HSE03 predicts that hexagonal Ge2 Mn3 Sn1 [P6/mmm, No. 191] has a total magnetic moment per atom of 1.4 μB/atom.

MACE-MPA-0 (machine-learned potential) predicts that Hf3PdSi3 [C2/m] has an E_f of -0.9 eV atom⁻¹.

DFT-HSE06 predicts that rhombohedral ordered Rb0.75K0.25InSbH [R3m, No. 160] has a lattice parameter a of 9.193 Å, a cell parameter along the c axis of 20.04 Å, a density of 4.232 g/cm3 and an average nearest-neighbor distance of 2.346 Å.

DFT (LDA) gives AgCuBi [I4/mmm] a min. optical phonon freq. at Γ (imag. as negative) of 40.42 cm^-1.

DFT-PBEsol predicts that cubic K1 O6 Pb1 Ta2 [Fm-3m, No. 225] (+2% [110] uniaxial strain, lateral dimensions fixed) has an electronic DOS in a window of about ±0.2 eV centered on the Fermi energy of 0.251 states/eV per atom, a strain energy Es of 4.689 meV atom⁻¹ and a uniaxial stress σ (positive in tension) of 5.967 GPa.

TASK predicts that rhombohedral S2 Sn1 [R-3m, No. 166] (pressure: 1 GPa) has a me* of 0.49 m0.

DFT-HSE06 predicts that fcc Rh ((110) biaxial strain, ε = +2%) has an electronic DOS in a window of about ±0.2 eV centered on the Fermi energy of 0.911 states/eV per atom, a Fermi velocity averaged over the Fermi surface of 7.762 10⁵ m/s, a strain energy Es of 19.11 meV atom⁻¹ and a mean in-plane stress (negative in compression) of 11.06 GPa.

HISS gives hexagonal Ge1 Rh1 Sc1 [P-62m, No. 189] (-0.8% [11-20] uniaxial strain) a mean atomic volume of 16 Å³ per atom.

DFT-r2SCAN gives orthorhombic K2 O4 U1 [Cmmm, No. 65] a min. optical phonon freq. at Γ (imag. as negative) of 67.70 cm^-1.

PET-OMat-S (machine-learned potential) gives MnFeCo3Ni3 [Amm2] (remark: without LO-TO splitting) a highest phonon wavenumber at q = 0 (without LO–TO splitting) of 285 cm^-1.

vdW-DF3-opt1 predicts that tetragonal As1 Ge1 Nb1 [P4/nmm, No. 129] has a mean atomic volume of 17 Å³ per atom.

LAK predicts that triclinic C16H10ZnN4O2 [P-1, No. 2] (pressure: 1 GPa) has a theoretical lowest direct bandgap of 2.621 eV.

HISS gives Cd3Be2Se4Te [R3m] a theoretical lowest direct bandgap of 1.252 eV.

DFT-PBEsol gives cubic Cd1 Pd2 Sc1 [Fm-3m, No. 225] an incompressibility of 132 GPa.

rVV10 predicts that triclinic C12H10Cl2HgN2O4 [P-1, No. 2] ((001) biaxial strain, ε = -4.5%) has a me* of 3.80 m0.

DFT-r2SCAN gives Ta3IrNi3Si5 [R3m] (remark: doubtful: it includes the strain energy of another functional's geometry) an E_f of -0.3 eV atom⁻¹.

rev-vdW-DF2 predicts that rhombohedral Mg1 N1 Se3 [R-3, No. 148] has an E_f of -0.1 eV atom⁻¹.

DFT-HSE06 predicts that cubic Pt1 Se2 [Pa-3, No. 205] has a theoretical bandgap of 0.0 eV. Experimentally, Pt1 Se2 (1T, P-3m1) has a band gap of 0.62 eV (film, bilayer, scanning tunneling spectroscopy).

DFT-r2SCAN predicts that trigonal Cd1 O6 Ti1 W1 [P-31c, No. 163] has a harmonic average of the effective mass of holes over crystal directions of 1.043 m0.

DFT-r2SCAN gives orthorhombic C2 Hf1 N5 Nb6 [Imm2, No. 44] an E_f of -1.1 eV atom⁻¹.

DFT-r2SCAN gives Mn2Ga5 [P4/mbm] (-3% biaxial strain in the (001) plane) a total magnetic moment per atom of 0.7 μB/atom. In experiments on unstrained Mn2Ga5 (P4/mbm), the saturation moment per atom is 0.3871 μB (magnetisation measurement).

HSEsol gives hcp Ru [P63/mmc] an electronic DOS in a window of about ±0.2 eV centered on the Fermi energy of 0.600 states/eV per atom and a Fermi velocity averaged over the Fermi surface of 9.035 10⁵ m/s.

DFT (LDA) predicts that orthorhombic Cu2 Fe3 Ir3 [Cmmm, No. 65] has an electronic DOS in a window of about ±0.2 eV centered on the Fermi energy of 0.976 states/eV per atom, a spin polarisation of the electronic states near the Fermi level of 5.35 % and a highest spin magnetic moment among all atomic sites of 2.540 μB.

HSE03+SOC predicts that Pt2GeSi2 [P63/mmc] has a mean atomic volume of 16 Å³ per atom.

DFT-r2SCAN predicts that tetragonal Cr1 Cs2 F2 I4 [I4/mmm, No. 139] has a density of 4.179 g/cm3, an average nearest-neighbor distance of 2.720 Å, a lattice parameter a of 7.687 Å, a cell parameter along the c axis of 11.61 Å and a mean Cr-site bond distance (CN = 2) of 1.863 Å.

PBE0-1/3 predicts that monoclinic Al4 As3 Cd1 Sb1 Se1 [Pm, No. 6] (+2.25% biaxial strain in (100), no Poisson relaxation) has a theoretical bandgap of 2.6 eV.

MS-B86bl predicts that rhombohedral Ga5 N4 Sb1 [R3m, No. 160] ((0001) biaxial strain, ε = -0.5%) has an electronic DOS in a window of about ±0.2 eV centered on the Fermi energy of 0.133 states/eV per atom.

v2-sregTM predicts that W3Au [Pm-3n] (+1.6% uniaxial strain along [111], other dimensions held) (remark: doubtful) has an electronic DOS in a window of about ±0.2 eV centered on the Fermi energy of 0.643 states/eV per atom.

SCAN predicts that orthorhombic C3 Nb2 Ta1 [Immm, No. 71] (pressure: 3 GPa) has a theoretical bandgap of 0.0 eV.

DFT-PBEsol gives cubic Co2 Ta1 [Fd-3m, No. 227] (-4.5% [111] uniaxial strain) a mean atomic volume of 12 Å³ per atom. In the lab, unstrained Co2 Ta1 (Fd-3m) shows a volume of 12.59 Å³/atom (diffraction).

SevenNet-l3i5 (machine-learned potential) gives trigonal Co1 Fe1 Mn2 Ni2 [P3m1, No. 156] (+1.5% [11-20]/[1-100] shear strain) a strain energy Es of 0.846 meV atom⁻¹ and a τ of 1.560 GPa.

MS1 gives tetragonal Al2 Cr1 Fe5 [I4/mmm, No. 139] (+2.4% [001] uniaxial strain) an electronic DOS in a window of about ±0.2 eV centered on the Fermi energy of 0.473 states/eV per atom, a spin polarisation of the electronic states near the Fermi level of 74.10 % and a highest spin magnetic moment among all atomic sites of 2.658 μB.